First-principles data

Q: What does vdW-DF-cx give for hexagonal In1 Ni3 Sn2 in No. 191?
A: The electronic DOS in a window of about ±0.2 eV centered on the Fermi energy is 0.404 states/eV per atom, the G_H is 54.92 GPa, the aggregate Young's modulus Y (VRH) is 142.6 GPa, the elastic modulus C11 is 183.7 GPa, the elastic modulus C12 is 90.15 GPa and the elastic modulus C13 is 67.81 GPa.

Task: estimate the r²SCAN0 result for orthorhombic Cd1 S3 Sr2 in No. 71.
Answer: V/N 24.9 Å³ per atom

Q: What does SevenNet-l3i5 (machine-learned potential) give for trigonal Ca1 O6 Ru2 in No. 162?
A: The bulk modulus B is 89 GPa.

Q: What does LDA give for tetragonal Ba1 Ca4 Cd1 in No. 123 (ε_biax = +1.5% in the (001) plane)?
A: The electronic DOS in a window of about ±0.2 eV centered on the Fermi energy is 1.187 states/eV per atom.

Q: What does PBEsol give for trigonal Al2 H2 Sr1 in No. 164 (remark: doubtful)?
A: The basal-plane ρ_e-ph at 300 K is 25.48 μΩ cm, the phonon-limited electrical resistivity ρ_c at 300 K is 27.80 μΩ cm, the λ_e-ph is 0.076 and the electron mean free path (EMFP) at 300 K is 38.87 nm.

Q: What does HSE06 give for trigonal H6 Li1 Na2 Rh1 in No. 164 (ε_biax = -0.8% in the (0001) plane)?
A: The lattice parameter along the a axis is 5.163 Å, the unit-cell parameter c is 4.958 Å, the calculated density is 2.349 g/cc, the ⟨d_NN⟩ is 1.835 Å, the min. Na–1NN distance is 2.381 Å and the longest center-to-vertex distance in the Na coordination polyhedron is 2.600 Å.

Q: What does r2SCAN give for Ti2TaNbC4 in P4mm?
A: The electronic DOS in a window of about ±0.2 eV centered on the Fermi energy is 0.250 states/eV per atom.

Task: estimate the PBEsol result for tetragonal Au1 Pt1 Sr4 in No. 123.
Answer: elastic modulus C33 67.28 GPa, elastic modulus C44 3.62 GPa, Drude ħω_p (rms average over x, y and z) 3.221 eV, in-plane Drude plasma frequency 3.203 eV, Drude plasma energy ħω_p along the c axis 3.259 eV and bulk resistivity × MFP, directional mean 23.16 10⁻¹⁶ Ω m²

Q: What does PBEsol give for tetragonal Cr1 H5 K2 in No. 123 (remark: not the ground state)?
A: The elastic modulus C44 is 14.81 GPa, the highest zone-center phonon frequency of the computed cell is 1544 cm⁻¹, the max. atomic spin moment m_s is 2.248 μ_B, the Poisson's ratio (Voigt–Reuss–Hill average) is 0.220, the polycrystalline longitudinal elastic wave velocity v_l is 4.842 km/s and the S-wave velocity of the polycrystalline material is 2.902 km/s.

Q: What does r2SCAN give for monoclinic Al4 As6 In3 Sb1 in No. 8?
A: The effective mass of electrons is 0.08 mₑ.

Task: estimate the HSEsol+SOC result for monoclinic Hf1 N6 Y4 Zr1 in No. 12 (ε_biax = -2.4% in the (001) plane).
Answer: electronic DOS in a window of about ±0.4 eV centered on the Fermi energy 0.153 states/eV per atom, E_strained − E_unstrained 23.14 meV/atom and half-trace of the in-plane stress tensor (compression negative) -12.21 GPa

Q: What does DSH give for tetragonal Li3 O4 Ta1 in No. 121 (lattice fixed to that of Li3VO4)?
A: The computed minimum direct band gap is 9.570 eV.
When unstrained Li3 O4 Ta1 (alloy, Fm-3m) is measured, the smallest direct gap is 4.95 eV (diffuse reflectance).

Task: estimate the HSE06 result for orthorhombic Ca1 S2 in No. 63.
Answer: effective mass of electrons 0.40 mₑ

Q: What does WC give for Y2CuAu in Fm-3m (remark: doubtful: it includes the strain energy of another functional's geometry)?
A: The E_f is -0.55 eV/atom.

Task: estimate the HSE06 result for tetragonal Au5 V1 in No. 123 (remark: not the ground state; doubtful).
Answer: bulk modulus B 156 GPa

Task: estimate the TM result for cubic Ir3 Ru1 Sr8 in No. 221 (uniaxially strained by +1% along [111]).
Answer: V/N 31.2 Å³ per atom

Task: estimate the MACE-MPA-0 (machine-learned potential) result for orthorhombic Cr1 Fe6 Mo2 Si3 in No. 71.
Answer: G_H 75.64 GPa, aggregate Young's modulus Y (VRH) 206.5 GPa, highest zone-center phonon frequency of the computed cell 344.1 cm⁻¹, Poisson's ratio (Voigt–Reuss–Hill average) 0.365, polycrystalline longitudinal elastic wave velocity v_l 6.667 km/s and S-wave velocity of the polycrystalline material 3.076 km/s

Q: What does r2SCAN give for cubic Rh2 Ti1 Zn1 in No. 225?
A: The lattice parameter along the a axis is 6.045 Å, the calculated density is 9.594 g/cc and the ⟨d_NN⟩ is 2.618 Å.

Task: estimate the PBEsol+D3 result for InGa3Al2N6 in Cm (remark: doubtful: it includes the strain energy of another functional's geometry).
Answer: E_f -0.95 eV/atom

Task: estimate the GFN1-xTB (tight binding) result for NbSi5C6 in P3m1.
Answer: electronic DOS in a window of about ±0.4 eV centered on the Fermi energy 0.306 states/eV per atom

Q: What does HSE06 give for orthorhombic B1 C1 Ga1 Rh2 Y1 in No. 42 (remark: doubtful: the cell and its end members may not have kept one structure)?
A: The mixing energy relative to YRh2B2C and YRh2Ga2C in the I4/mmm structure is -8.579 meV/atom.

Q: What does PBEsol give for orthorhombic Hf1 Pd1 Sn1 in No. 63?
A: The S-wave velocity of the polycrystalline material is 2.147 km/s and the Debye temperature from elastic constants is 271.2 K.

Task: estimate the LDA result for monoclinic In2 Li2 Se3 Te1 in No. 5.
Answer: hole eff. mass (directional harmonic avg.) 0.375 mₑ

Task: estimate the optB88-vdW result for hcp Ag in No. 194.
Answer: electronic DOS in a window of about ±0.4 eV centered on the Fermi energy 0.277 states/eV per atom